Task: estimate the r²SCAN result for TlTa8W6Si14N35 (P-6).
Answer: bulk elastic modulus 98 GPa

Task: estimate the r²SCAN+rVV10 result for rhombohedral Rb6PbBr8 (rubidium lead bromide) (R-3, rhombohedral).
Answer: D_calc 3.94 g/cm3, energy above the lowest-energy combination of other phases 22 meV/atom and crystal binding energy relative to isolated atoms 3.12 eV per atom

Task: estimate the r²SCAN result for Mn2GeS4 (I-4).
Answer: mean atomic volume 21.9 Å³/atom
As measured, Mn2GeS4 (Pnma) has a volume of 20.55 Å³/atom (diffraction).

Task: estimate the r²SCAN result for a (112)-oriented surface of orthorhombic YThSi2 (yttrium thorium silicide) (Cmcm, orthorhombic).
Answer: surface energy γ 1.29 J m-2

Task: estimate the r²SCAN result for a (010)-oriented surface of orthorhombic Zr3Bi intermetallic (Cmcm, orthorhombic).
Answer: electron work function 3.36 eV

Q: What does r²SCAN give for orthorhombic AsO2Tl (Ama2, orthorhombic)?
A: The theoretical minimum vertical gap between the valence and conduction bands is 3.21 eV and the theoretical E_g^SOC is 2.67 eV.

Task: estimate the HSE06 result for hexagonal Ge2SeTe (P6_3mc, hexagonal).
Answer: theoretical minimum vertical gap between the valence and conduction bands 1.06 eV and theoretical E_g^SOC 0.48 eV

Task: estimate the HSE06 result for hexagonal In3GaN4 (indium gallium nitride) (P6_3mc, hexagonal).
Answer: theoretical minimum vertical gap between the valence and conduction bands 1.14 eV and theoretical E_g^SOC 1.13 eV

Q: What does r²SCAN give for a (041)-oriented surface of orthorhombic ZrNiH3 (zirconium nickel hydride) (Cmcm, orthorhombic) (spin polarisation off)?
A: The electron work function is 4.15 eV.

Q: What does r²SCAN give for a (110)-oriented surface of zinc blende AlP (F-43m, cubic) (remark: on (110), next to Al and P)?
A: The final-state energy for H2 dissociation onto adjacent sites (r2SCAN) is -0.45 eV.

Q: What does r²SCAN give for MoAlSiH (Pnma)?
A: The mean atomic volume is 11.3 Å³/atom.

Task: estimate the HSE06 result for triclinic Al2KNaSe6Si2Te2 (P1, triclinic).
Answer: theoretical energy gap 2.62 eV

Q: What does r²SCAN give for orthorhombic Hf5Rh2In4 intermetallic (Pbam, orthorhombic)?
A: The mean atomic volume is 20.1 Å³/atom.
Experiment gives Hf5Rh2In4 (Pbam) a volume of 19.88 Å³/atom (diffraction).

Q: What does r²SCAN give for orthorhombic LaCu5P3 (lanthanum copper phosphide) (Cmcm, orthorhombic)?
A: The net magnetization is 0.00 Bohr magnetons per atom.

Q: What does r²SCAN give for hexagonal BN3Zn3 (P6_3/mmc, hexagonal)?
A: The shear modulus is 42 GPa and the Young modulus is 115 GPa.

Task: estimate the r²SCAN result for monoclinic Ba8BiO64Se8V15 (Pm, monoclinic).
Answer: formation energy -2.26 eV per atom

Task: estimate the PBEsol result for triclinic K3Co2TaN4 (potassium cobalt tantalum nitride) (P-1, triclinic).
Answer: formation energy -0.34 eV per atom

Q: What does r²SCAN give for orthorhombic RbAuO2 (rubidium gold oxide) (Cmcm, orthorhombic)?
A: The hole self-trapping energy is 0.16 eV and the depth of the in-gap state of the self-trapped hole is 0.65 eV.

Task: estimate the r²SCAN result for cubic LaAg3Al4O12 (lanthanum silver aluminum oxide) (Im-3, cubic).
Answer: mean atomic volume 10.0 Å³/atom

Task: estimate the r²SCAN result for tetragonal B5Ca14KN15 (P4/m, tetragonal).
Answer: shear modulus 24 GPa and Young modulus 67 GPa

Q: What does the study of doping limits (r²SCAN, against HSE06's band edges) give for trigonal Li3Ga2N3 (lithium gallium nitride) (P3m1, trigonal)?
A: The p-type pinning level E_pin − E_VBM is 1.47 eV, the E_CBM − E_pin for n-type doping is 0.20 eV and the lower of the two doping limits, each measured into the gap from its band edge is 0.20 eV.

Task: estimate the r²SCAN result for rhombohedral RePt3 intermetallic (R-3m, rhombohedral).
Answer: bulk elastic modulus 298 GPa

Q: What does r²SCAN+rVV10 give for a (112)-oriented surface of tetragonal RaTiO3 (radium titanium oxide) (P4mm, tetragonal) (remark: may be polar)?
A: The surface energy γ is 1.34 J m-2.

Task: estimate the r²SCAN+rVV10 result for triclinic Cs3Cu2Te8VW (P-1, triclinic) (spin polarisation off).
Answer: formation energy -0.56 eV per atom